{"formula": "PbGa2SiS6", "sg": "P1", "xc": "r2SCAN+rVV10", "volume [Å^3/atom]": 22.8}
{"formula": "Ra4AuHg2Tl", "sg": "R-3m", "xc": "DFT-r2SCAN", "volume [Å^3/atom]": 38.7}
{"formula": "ThGeO4", "sg": "I41/a", "xc": "DFT-r2SCAN", "electron DOS mass [m_0]": 0.71, "minimum directional electron effective mass [m_0]": 0.69, "maximum directional electron effective mass [m_0]": 0.79, "energy separation to the next conduction band at the CBM [eV]": 0.90, "hole density-of-states effective mass [m_0]": 9.19, "hole effective mass in the lightest direction [m_0]": 2.75}
{"formula": "KBiMo2O8", "sg": "I222", "xc": "DFT-r2SCAN", "volume [Å^3/atom]": 16.3}
{"formula": "Zn2Si2O3(PO4)2", "sg": "C2", "xc": "DFT-r2SCAN", "static relative permittivity": 4.6}
{"formula": "Tl2HgBr4", "sg": "P4/mmm", "xc": "DFT-HSE06", "calculated band-gap energy [eV]": 2.48}
{"formula": "PtSnS", "sg": "Pmn21", "xc": "DFT-r2SCAN", "volume [Å^3/atom]": 20.2}
{"formula": "Lu6PtCl10", "sg": "P-1", "xc": "r2SCAN+rVV10", "magnetization M [μB/atom]": 0.00}
{"formula": "CaAu3P2", "sg": "P63/mmc", "xc": "r2SCAN+rVV10", "E_f [eV atom⁻¹]": -0.48}
{"formula": "Pb2ZrSn4F16", "sg": "C2/c", "xc": "r2SCAN+rVV10", "E_f [eV atom⁻¹]": -2.85}
{"formula": "LiAu3", "sg": "Pm-3m", "xc": "phonons alone in PBEsol, at 300 K", "electron MFP at 300 K [nm]": 21.4}
{"formula": "Ni3CdInS2", "sg": "R-3m", "case": "compare: mixture", "xc": "DFT-PBE", "V_atom (PBE) [Å^3/atom]": 16.65, "PBE formation energy [eV atom⁻¹]": -0.389}
{"formula": "In2GaPS2", "sg": "P3m1", "xc": "r2SCAN+rVV10", "volume [Å^3/atom]": 24.2}
{"formula": "LiGdIrH6", "sg": "F-43m", "xc": "DFT-r2SCAN", "remark": "the magnetic order is undecided", "largest site-resolved magnetic moment [μ_B]": 6.88, "μ_0M_s [T]": 0.00, "abs(P(EF)) [%]": 0.0, "ferromagnetic stabilization energy relative to the lowest competing magnetic order [meV per magnetic atom]": -4}
{"formula": "Pb2TeO5", "sg": "C2/c", "xc": "DFT-HSE06", "high-frequency dielectric constant": 4.92, "lowest zone-centre optical mode frequency [cm⁻¹]": 37, "highest zone-centre vibrational frequency including the LO shift [cm⁻¹]": 726}
{"formula": "LaI3", "sg": "P63/m", "xc": "a learned potential, harmonic, on a structure that the potential relaxed and DFT didn't", "lowest zone-center optical phonon frequency (MLIP, imaginary shown as negative) [cm⁻¹]": 57, "ML-potential frequency of the top Gamma-point phonon excluding the LO shift [cm⁻¹]": 128, "lowest cell-doubling zone-boundary phonon frequency (MLIP, imaginary modes shown as negative) [cm⁻¹]": 22, "largest imaginary phonon frequency from a machine-learning potential (given as negative, 0 if none) [cm⁻¹]": 0, "upper limit of the phonon spectrum predicted by an ML potential [cm⁻¹]": 158, "average phonon frequency from a machine-learning interatomic potential [cm⁻¹]": 89}
{"formula": "Ba2ZrS4", "sg": "I4/mmm", "xc": "r2SCAN, averaged at 300 K", "average hole effective mass [m_0]": 1.03}
{"formula": "Hf2ClF7", "sg": "Pm", "xc": "r2SCAN+rVV10", "frequency of the lowest-lying optical mode [cm⁻¹]": 50, "highest zone-centre vibrational frequency including the LO shift [cm⁻¹]": 663, "total bandwidth of hyperbolic dispersion [cm⁻¹]": 310, "lowest polar phonon frequency [cm⁻¹]": 97}
{"formula": "β-Ag2Te", "xc": "DFT-r2SCAN", "theoretical density [g/cm3]": 8.24, "signed distance to the hull of all other phases (positive above) [meV per atom]": 9, "cohesive energy (E_coh) [eV atom⁻¹]": 2.76, "D(EF) [per eV per atom]": 0.01, "experiment": "density = 8.5 g/cm³ (hessite), cohesive energy = 2.82 eV per atom (heats of formation)"}
{"formula": "Ag2Se", "sg": "P63/mmc", "xc": "r2SCAN+rVV10", "volume [Å^3/atom]": 21.9, "experiment": "Ag2Se (P212121): volume = 19.86 Å³/atom (290 K, diffraction)"}
{"formula": "LiPt3B", "sg": "P-62m", "xc": "DFT-r2SCAN", "solar absorptance αs (flat surface) [%]": 38, "−ε′/ε″ (633 nm)": 0.19, "reflectivity R(λ = 633 nm) [%]": 56, "visible light transmittance of a film 10 nm thick [%]": 25, "reflectance difference between polarizations at 633 nm [points]": 0, "second-highest principal plasma energy divided by the highest": 0.50}
{"formula": "LaPd5", "sg": "P6/mmm", "xc": "PBEsol with the coupling to phonons", "electronic specific heat coefficient γ [mJ/(mol K²)]": 21.23}
{"formula": "H3PO2", "sg": "Cmc21", "xc": "r2SCAN+rVV10", "magnetization M [μB/atom]": 0.00}
{"formula": "CsAu", "sg": "P63/mmc", "xc": "r2SCAN+rVV10, for the best-conducting or the mean polarisation", "lowest plasmon energy (best-conducting or mean polarization) [eV]": 5.70}